| Compound | Symmetry | Case | Method | Remark | Result | observed |
|---|---|---|---|---|---|---|
| GaAlN₂ | R3̄m, no. 166 | - | DFT (PBEsol) | - | volume per atom 8.9 Å³ per atom | - |
| InAlO₃ | R3c, no. 161 | +1.5% uniaxial strain along [1-100] | PET-OMAD-S (machine-learned potential) | - | strain energy per atom 1.947 meV/atom; uniaxial stress (+ tensile, − compressive) 4.031 GPa | - |
| TiSiC2 | P3m1 | - | SevenNet-l3i5 (machine-learned potential) | - | G_VRH 45.50 GPa; E_Hill 124.5 GPa; elastic stiffness c11 281.1 GPa; elastic stiffness c12 113.3 GPa; elastic stiffness c13 102.1 GPa; elastic stiffness c33 227.6 GPa | - |
| Pb₂ScTaO₆ | P4/mmm, no. 123 | - | DFT-LDA | doubtful | direction-averaged hole mass mh (harmonic mean) 0.466 mₑ | - |
| Sm3MnGaS7 | P63 | - | DFT (PBE) | - | volume per atom 21.7 Å³ per atom | - |
| ferroelectric orthorhombic HfO₂ | - | - | DFT (PBEsol) | - | mass per unit volume 10.58 g/cm3; mean nearest-neighbor separation 2.061 angstrom; lattice parameter along the a axis 5.224 angstrom; b 5.018 angstrom; unit-cell edge length c 5.041 angstrom; shortest interatomic distance involving Hf 2.033 angstrom | HfO2 (phase not stated): density 10.2 g/cm³ |
| cubic Pt₃Al | - | - | r2SCAN meta-GGA | - | N(E) within ~0.2 eV of EF 0.653 states/eV per atom; mean Fermi speed 3.988 10⁵ m/s | - |
| alpha-GeTe | R3m, no. 160 | -1.6% biaxial strain in the (10-10) plane | PET-OMAD-S (machine-learned potential) | without LO-TO splitting | highest-frequency Γ mode without LO–TO splitting 109 cm⁻¹ | unstrained GeTe (rhombohedral ferroelectric, R3m): highest zone-centre phonon 127 cm⁻¹ (Raman scattering) |
| zinc-blende GaBi | F4̄3m, no. 216 | - | revPBE+D3(BJ) | - | volume per atom 31.6 Å³ per atom | - |
| Mg₃Zn₄O₇ | Imm2, no. 44 | - | DFT (PBEsol) | - | direction-averaged hole mass mh (harmonic mean) 1.165 mₑ | - |
| Ge₂SbAlSe₅ | P3m1, no. 156 | +0.8% biaxial strain in the (0001) plane | rev-vdW-DF2 | - | volume per atom 23.6 Å³ per atom | - |
| HfZrO₄ | P4̄m2, no. 115 | +1.2% biaxial strain in the (001) plane | HSE06@PBE | - | calculated electronic band gap 6.07 eV | - |
| InGa3N4 | P-4m2 | -1.2% biaxial strain in the (001) plane | SevenNet-l3i5 (machine-learned potential) | - | strain energy per atom 2.235 meV/atom; direction-averaged in-plane stress σip (positive for tension) -2.383 GPa | - |
| Au | Im3̄m, no. 229 | - | AM05+SOC | - | calculated electronic band gap 0.00 eV | Au (phase not stated): band gap 0 eV (a metal, no gap) |
| Fe₃Ir₆GeSi₂ | P3̄m1, no. 164 | - | DFT (PBEsol) | - | volume per atom 13.1 Å³ per atom | - |
| CrWN₂ | Pmm2, no. 25 | +2% uniaxial strain along [010] | revPBE | - | N(E) within ~0.2 eV of EF 0.648 states/eV per atom; mean Fermi speed 3.313 10⁵ m/s | - |